TiFe (Pm-3m): theory against experiment

C12: calculated: r2SCAN+D3 101 GPa; DFT-LDA 120 GPa; PBE+D3 105 GPa; vdW-DF2 89.5 GPa; MS2 96.7 GPa; PET-OMat-S (machine-learned potential) 101.3 GPa; revTPSS 105 GPa; r2SCAN meta-GGA 97.25 GPa; optB86b-vdW 103 GPa; RPBE 88.6 GPa; DFT (PBE) 97.1 GPa; revPBE+D3 106 GPa; DFT (PBEsol) 107.8 GPa; rVV10 100 GPa | lab: 86 GPa (B2 (CsCl type), ultrasonic resonance and velocity)
Density: calculated: r2SCAN meta-GGA 6.79 g/cm³; DFT (PBE) 6.681 g/cm³; DFT (PBEsol) 6.969 g/cm³ | lab: 6.5 g/cm³ (CsCl type)
C11: calculated: AM05 419 GPa; optB88-vdW 390 GPa; RPBE 367 GPa; r2SCAN+D4 430 GPa; B3LYP 429 GPa; revPBE+D3 427 GPa; DFT (PBEsol) 417.6 GPa; DFT-LDA 439.2 GPa; rVV10 385 GPa; BLYP 352 GPa; vdW-DF3-opt2 405 GPa; r2SCAN meta-GGA 426 GPa; PET-OMat-S (machine-learned potential) 347.1 GPa; DFT (PBE) 386 GPa | lab: 310 GPa (B2 (CsCl type), ultrasonic resonance and velocity)